According to GGA-PBEsol, hexagonal molybdenum phosphide ((11-20)-plane biaxial strain: +2%, cell clamped out of plane) has a calculated band gap of 0.0 eV. As measured, unstrained MoP (P-6m2) has a band gap of 0 eV (a metal, no gap).
According to DD-RSH-CAM, Al₂HfF₈ (#12) (lattice parameters set to HfGa₂F₈ values) has a calculated direct band gap of 5.954 eV.
According to DFT-LDA, C₆H₁₅Cl₃CuN₂O (#33) (at 1 GPa) (remark: doubtful: the run may have ended in a false, metastable or unconverged electronic or spin state) has a largest single-site spin moment (m_max) of 0.000 Bohr magnetons.
At the r2SCAN meta-GGA level, MoFe4Au (F-43m) (remark: doubtful) shows an E_form of 0.1 eV per atom.
According to HSE06 hybrid DFT, SnGe5N8 (F-43m) has a calculated direct band gap of 3.264 eV, a hole eff. mass (directional harmonic avg.) of 0.870 mₑ, a VRH shear modulus G of 153.1 GPa, a Young's modulus (Voigt–Reuss–Hill average) of 379.8 GPa, a C11 of 365.7 GPa and a C12 of 183.0 GPa.
At the DFT-LDA level, SnSSe (#186) shows a calculated band gap of 0.6 eV. Measurements on SnSSe (alloy, P-3m1) find a band gap of 1.59 eV (nanostructure, diffuse reflectance).
According to SOGGA, In₂ScTe₄ (#74) has a density of states N(E) averaged over approximately EF ± 0.4 eV of 0.409 states/eV per atom.
At the r2SCAN meta-GGA level, NbSr₂O₄ (#139) shows a density of states N(E) averaged over approximately EF ± 0.2 eV of 0.411 states/eV per atom.
According to HSE03, Al₅Co₄Mo (#123) (+2.4% isotropic strain within the (001) plane) has a density of states N(E) averaged over approximately EF ± 0.2 eV of 0.384 states/eV per atom and an average in-plane stress (σxx + σyy)/2 (tensile > 0) of 8.845 GPa.
According to HSE06 hybrid DFT, IrTlS₂ (#194) (lattice parameters set to CsIrS₂ values) has a calculated band gap of 0.5 eV.
According to HISS, molybdenum diphosphide (MoP₂) (#36) (at 3 GPa) has a V/N of 14 Å^3/atom.
According to optPBE-vdW, CuRh (#141) has a bulk modulus B of 185 GPa.
According to TM, VPtGeSi (#99) has a density of states N(E) averaged over approximately EF ± 0.2 eV of 0.643 states/eV per atom.
According to MACE-MPA-0 (machine-learned potential), Pd₆VNb (#187) has a bulk modulus B of 176 GPa.
At the GGA-PBEsol level, 87R-silicon carbide (+1.6% isotropic strain within the (0001) plane) shows a V/N of 11 Å^3/atom. When unstrained SiC (R3m) is measured, the volume is 10.35 Å³/atom (diffraction).
At the PET-MAD-S 1.6 (machine-learned potential) level, Li2MgSiS4 (I-4) shows a V/N of 20 Å^3/atom.
According to SOGGA, AlIn₄N₄Sb (#160) ((0001)-plane biaxial strain: +2%, cell clamped out of plane) has a density of states N(E) averaged over approximately EF ± 0.2 eV of 0.162 states/eV per atom.
At the HISS level, GaInAg₂Au₈ (#10) shows a density of states N(E) averaged over approximately EF ± 0.4 eV of 0.234 states/eV per atom.
At the GGA-PBEsol level, AlPbPt₆ (#123) shows a V/N of 16 Å^3/atom.
According to MACE-MPA-0 (machine-learned potential), Ag6Cu (R-3) has a VRH shear modulus G of 24.56 GPa, a Young's modulus (Voigt–Reuss–Hill average) of 67.32 GPa, a C11 of 131.5 GPa, a C12 of 69.77 GPa, a C13 of 59.23 GPa and a C33 of 141.7 GPa.
According to MACE-MPA-0 (machine-learned potential), In₄RhLa₂Ge₂ (#139) has a VRH shear modulus G of 33.18 GPa, a Young's modulus (Voigt–Reuss–Hill average) of 84.61 GPa, a C11 of 106.6 GPa, a C12 of 40.05 GPa, a C13 of 39.84 GPa and a C33 of 111.7 GPa.
According to OFR2, 3R-tantalum carbosulfide has a density of states N(E) averaged over approximately EF ± 0.2 eV of 0.279 states/eV per atom.
According to SevenNet-l3i5 (machine-learned potential), PdPbSe₂O₆ (#15) has a VRH shear modulus G of 13.49 GPa, a Young's modulus (Voigt–Reuss–Hill average) of 35.96 GPa, an isotropic Poisson ratio (VRH) of 0.333, a longitudinal wave velocity of the polycrystalline aggregate of 3.090 km/s, a polycrystalline transverse sound velocity of 1.547 km/s and an elastic Debye temperature θD of 202.0 K.
At the SCAN level, TiNaK₂OF₅ (#107) shows a calculated band gap of 4.6 eV.